Formula, Space group, System, Functional, Remark, Result, observed
L21 GaMnRu2, -, -, revPBE, -, formation energy from the elements -0.25 eV/atom, -
CuRbS3Zr, "Cmcm, No. 63", at the r²SCAN equilibrium geometry, r²SCANh, -, calculated lowest direct bandgap 1.44 eV, band gap = 1.44 eV (diffuse reflectance)
magnesite (MgCO3), R-3c, on the r2SCAN structure, RPA, -, formation energy from the elements -2.24 eV/atom, "formation enthalpy = -1095.8 kJ/mol, or -2.2714 eV/atom (magnesite, 298.15 K)"
orthorhombic perovskite HfO3Sr, "Pnma, No. 62", -, r²SCAN0, -, calculated energy gap 7.03 eV, "HfO3Sr (Pnma): band gap = 6.1 eV (film, spectroscopic ellipsometry)"
Bi2CdS4, "C2/m, No. 12", -, RPBE, -, calculated lowest direct bandgap 1.72 eV, -
Rb2In2(Te4O10)(TeO3)2, P-1, -, PBE+D3, -, volume per atom 17.5 A^3/atom, "volume = 17.27 Å³/atom (298 K, diffraction)"
inverse spinel Fe3O4, -, -, AM05, without LO-TO splitting, maximum zone-center phonon frequency (no LO-TO splitting) 616 1/cm, "highest zone-centre phonon = 668 cm⁻¹ (magnetite, single crystal, A1g, highest of the Raman-active modes, polarized Raman)"
zinc-blende CuF, -, -, PBE, -, formation energy from the elements -0.78 eV/atom, -
ilmenite MgO3Ti, -, -, HSEsol, -, highest Γ-point phonon frequency including LO-TO splitting 841 1/cm, -
antifluorite K2Te, -, -, r²SCAN+D3, -, cell length a 8.109 Å, a = 8.168 Å (antifluorite)
orthorhombic YFeO3, Pnma, -, r²SCAN+D3, the highest polar mode's, TO phonon wavenumber at the Brillouin zone centre 551 1/cm, -
layered perovskite O4Sr2Ti, -, -, AM05, without LO-TO splitting, maximum zone-center phonon frequency (no LO-TO splitting) 553 1/cm, "highest zone-centre phonon = 578 cm⁻¹ (powder, Raman)"
3R-CuLaO2, -, -, PBEsol, the highest of several in any direction, wavenumber of the LO mode at the zone centre 695 1/cm, -
Au2Er, "I4/mmm, No. 139", -, PBE+D3, -, volume per atom 19.9 A^3/atom, volume = 19.94 Å³/atom (diffraction)
N3PZn2, "Cmc2_1, No. 36", at the r²SCAN equilibrium geometry, an optimally tuned hybrid with spin-orbit coupling, -, calculated lowest direct bandgap 5.47 eV, -
α-Hg3K2S8Sn2, -, -, HSE06, -, volume per atom 29.1 A^3/atom, "volume = 27.20 Å³/atom (293 K, diffraction)"
cubic KO3Ta, -, -, r²SCAN+rVV10, -, formation energy from the elements -2.98 eV/atom, "formation enthalpy = -2.919 eV/atom (perovskite, powder, calorimetry)"
spinel CdCr2O4, -, -, PBE+D3, -, spin moment per Cr atom 2.36 μB, -
hexagonal GePd2, "P-62m, No. 189", -, OFR2, -, volume per atom 14.8 A^3/atom, -
F4MgSr, "P2_1, No. 4", -, RPBE, -, volume per atom 14.9 A^3/atom, "volume = 13.31 Å³/atom (298 K, diffraction)"
MnP-type IrSi, Pnma, -, MS2, -, volume per atom 13.9 A^3/atom, volume = 13.99 Å³/atom (diffraction)
S3Zr, "P2_1/m, No. 11", -, r²SCAN+D4, without LO-TO splitting, maximum zone-center phonon frequency (no LO-TO splitting) 541 1/cm, "highest zone-centre phonon = 527 cm⁻¹ (monoclinic S3Zr type, Raman spectroscopy)"
CePt, "Cmcm, No. 63", -, r²SCAN+rVV10, -, atomization energy per atom 6.38 eV/atom, -
T′-Nd2CuO4, I4/mmm, -, vdW-DF2, without LO-TO splitting, maximum zone-center phonon frequency (no LO-TO splitting) 475 1/cm, "highest zone-centre phonon = 510 cm⁻¹ (single crystal, 300 K, infrared reflectance)"